TiO2 (space group Pnma) by DFT-HSE06 → calculated band gap 4.81 eV [measured: TiO2 (phase not stated): band gap 3.03 eV (300 K)]
magnesium metatitanate (MgTiO3), 2D sheet by DFT-r2SCAN → electron affinity (EA) 1.44 eV
Sc2InN3 (space group P-3m1), zinc replacing indium, +3% equibiaxial strain in (0001) ∥ cubic {111}, replacing 1 in every 4 by DFT-HSE06 (remark: doubtful) → total magnetization of the cell 0.250 μ_B, maximum local spin moment 0.039 μ_B
TaMo3S8 (space group P-6m2) by rev-vdW-DF2 → formation energy per atom -1.07 eV per atom
β-gallium(II) selenide, 2D sheet, 3-layer stack by DFT (LDA) → E_vac − E_VBM 5.54 eV [measured: GaSe (phase not stated): ionisation energy 5.4 eV]
chromium(III) tantalate (CrTaO4) (space group I4_1md), (110) face, d_slab = 7.0 Å by DFT-PBE → maximum local spin moment 2.999 μ_B
In2AlP2As(11-20) surface (space group P3m1), d_slab = 6.1 Å by DFT-PBEsol → E_vac − E_VBM 5.31 eV
zinc-blende gallium(III) arsenide, neutral lithium interstitial defect, Ga-rich environment, 32 atoms per supercell by DFT-PBE (remark: doubtful) → formation enthalpy 0.22 eV
tetragonal CsAuCl3 (space group I4/mmm), zinc replacing gold (4-fold site), sublattice concentration 1/6 by DFT-PBE → a-axis lattice constant 7.677 angstrom, lattice constant c 11.09 angstrom, average nearest-neighbor distance at the 4-coordinate dopant site 2.426 angstrom, volume change per atom -0.388 %
Al2B2P3N (space group Pm) by DFT-PBEsol → formation energy per atom -0.38 eV per atom
HfTiO4 (space group Pc) by DFT-PBE → calculated widest band gap in the vicinity of the Fermi level 2.926 eV, calculated E_LUMO − E_HOMO 2.926 eV [measured: HfTiO4 (orthorhombic, Pbcn): optical gap 3.42 eV (film, annealed, indirect allowed transition, XPS Hf:Ti 0.38:0.62, optical absorption)]
rock-salt titanium mononitride(110) surface, d_slab = 9.0 Å by DFT-PBE → work function φ 3.08 eV [measured: TiN (Fm-3m): work function 4.7 eV]
PbWS4(001) surface (space group I4_1/a), d_slab = 7.8 Å by DFT-r2SCAN → electron affinity (EA) 5.12 eV
NiFe, (110) film, about 9 Å thick ({100} on the underlying cubic axes), with Ru for the outermost Fe by DFT-PBE → work function φ 4.85 eV
CrGeTe2(001) surface (space group Pnnm), d_slab = 6.1 Å by PET-OMat-S (machine-learned potential) → E_surf 0.43 J m⁻²
NbVC (space group P3m1), neutral V-on-Nb antisite, 27-atom cell by DFT-PBEsol → average outward movement of the atoms coordinating the defect site -0.030 angstrom, greatest distance moved by any host atom 0.032 angstrom
TaN (space group P-62m), (10-10) surface, 15.0 Å film by DFT-PBE → N(E) within ~0.2 eV of EF 0.343 states/eV per atom
InGaBi2 (space group P3m1), (11-20) surface, 7.0 Å film by DFT-PBE → average nearest-neighbor distance 2.823 angstrom, film thickness measured between the outermost atomic centers 5.346 angstrom, minimum atomic pair distance r_min 2.764 angstrom
antiperovskite Sr3PbO (space group Pm-3m) by PBE+D3(BJ) → volume per atom 27.2 Å3/atom [measured: volume 27.32 Å³/atom (diffraction)]
corundum-type indium sesquioxide, neutral hydrogen interstitial defect, O-rich environment, 40 atoms per supercell by MACE-MPA-0 (machine-learned potential) → formation enthalpy 0.23 eV
TiCo2Al(110) surface (space group P4/mmm), d_slab = 6.2 Å by DFT (LDA) → work function φ 4.84 eV
chalcopyrite CdSiAs2 (space group I-42d) by DFT-r2SCAN → K0 68 GPa
ordered Ga0.5Al0.5P0.5Sb0.5 (space group R3m), neutral antisite aluminum on the phosphorus sublattice, pure-element reservoirs, 28-atom supercell by PET-OMAD-S (machine-learned potential) → formation enthalpy 2.07 eV
InAlO3 (space group R3c), neutral Al vacancy, 40-atom cell by DFT-PBEsol → average outward movement of the atoms coordinating the defect site 0.172 angstrom, greatest distance moved by any host atom 0.298 angstrom